Computed values

We ran r²SCAN on body-centered cubic Ta (+1.6% uniaxial strain along [110]) and found that its volume is 18.2 Å³ per atom. Measurements on unstrained Ta (Im-3m) find a volume of 18.06 Å³/atom (diffraction). When scrutinyite-type SnO2 is calculated with GGA-PBE, the volume is 12.3 Å³ per atom. In the lab, SnO2 (P42/mnm) shows a volume of 11.92 Å³/atom (diffraction). We ran GGA-PBEsol on MoPt2-type VNi2 and found that its volume is 11.0 Å³ per atom. Experiment gives VNi2 (Immm) a volume of 11.57 Å³/atom (diffraction). When Sn2SSeTe2 (Cm) is calculated with rVV10, the volume is 31.4 Å³ per atom. When CuGaSSe (Cc) is calculated with GGA-PBEsol, the volume is 19.8 Å³ per atom. We ran GGA-PBE on HfTa3Si4 (Pmm2) (at 2.5 GPa) and found that its volume is 16.3 Å³ per atom. We ran GGA-PBE on TaMoN2 (No. 12) (-0.8% uniaxial strain along [010]) and found that its volume is 10.5 Å³ per atom. We ran MACE-MPA-0 (machine-learned potential) on CaCdSn2O6 (No. 146) and found that its volume is 13.7 Å³ per atom. We ran DFT-LDA on Sc2CS (No. 160) (remark: doubtful) and found that its volume is 18.7 Å³ per atom. We ran rev-vdW-DF2 on BiRuO3 (No. 99) (at 5 GPa) and found that its volume is 12.4 Å³ per atom. We ran BLYP on BiSc3O6 (R3) and found that its volume is 13.5 Å³ per atom. When GaAlP2 (No. 115) (-2.4% biaxial strain in the (100) plane) is calculated with GFN1-xTB (tight binding), the volume is 21.2 Å³ per atom. We ran PET-OMAD-S (machine-learned potential) on Hg3S2Te (No. 119) and found that its volume is 28.2 Å³ per atom. When CsBr (No. 194) is calculated with MACE-MPA-0+D3(BJ) (machine-learned potential), the volume is 58.7 Å³ per atom. We ran DFT-LDA on YAl4BN6 (No. 156) and found that its volume is 10.5 Å³ per atom. When Ba2HfZrSe6 (No. 164) is calculated with SevenNet-l3i5 (machine-learned potential), the volume is 29.3 Å³ per atom. When Li8VO6 (No. 148) (at 9 GPa) is calculated with WC, the volume is 7.6 Å³ per atom. When SiGe (No. 119) (+3% uniaxial strain along [110]) is calculated with GFN1-xTB (tight binding), the volume is 23.3 Å³ per atom. We ran DFT-LDA on Ag3In4 (No. 139) and found that its volume is 19.9 Å³ per atom. We ran WC on scheelite-type NaReO4 (+1.2% biaxial strain in the (001) plane) and found that its volume is 13.9 Å³ per atom. When SrEu2Au2 (No. 148) is calculated with PBE+U, the volume is 32.8 Å³ per atom. When SnGe2Si (No. 8) (R3m order with 25% unlike pairs) is calculated with GGA-PBE, the volume is 26.0 Å³ per atom. When CdSc2Te4 (No. 82) (-4.5% uniaxial strain along [001]) is calculated with PET-OMat-S (machine-learned potential), the volume is 37.5 Å³ per atom. When Ga5AlAs6 (No. 25) is calculated with PET-OMAD-S (machine-learned potential), the volume is 22.8 Å³ per atom. When CdZn5S6 (No. 156) (+3% biaxial strain in the (0001) plane) is calculated with MACE-MPA-0 (machine-learned potential), the volume is 22.1 Å³ per atom. We ran GGA-PBEsol on Fe3O4 (No. 216) and found that its volume is 10.3 Å³ per atom. In experiments on it, the volume is 10.56 Å³/atom (diffraction). When Ge3Ga2Te6 (No. 160) is calculated with vdW-DF-cx, the volume is 27.6 Å³ per atom. We ran Stillinger-Weber (force field) on Cd3Hg2S2Te3 (No. 8) (-1.5% biaxial strain in the (001) plane) and found that its volume is 29.6 Å³ per atom. We ran GGA-PBEsol on CoFe (No. 65) and found that its volume is 10.9 Å³ per atom. Experiment gives CoFe (Pm-3m) a volume of 11.66 Å³/atom (diffraction). We ran GGA-PBEsol on Cr2MnSb3 (No. 164) (-1% biaxial strain in the (0001) plane) and found that its volume is 18.8 Å³ per atom. We ran MACE-MPA-0 (machine-learned potential) on Ba3SrHf2O8 (No. 38) and found that its volume is 16.8 Å³ per atom. When TaMo7 (No. 12) (at 4 GPa) is calculated with GGA-PBE, the volume is 15.9 Å³ per atom.